Calculated properties

Q: What does DFT (PBEsol) give for Zn2MoO4(SeO3) (P21)?
A: The ΔH_f is -1.5 eV per atom.

Task: estimate the BLYP result for terbium vanadate (TbVO4) (No. 141).
Answer: compression modulus 120 GPa
Experiment gives TbVO4 (I41/amd) a bulk modulus of 122 GPa (zircon, powder, 300 K, high-pressure synchrotron XRD).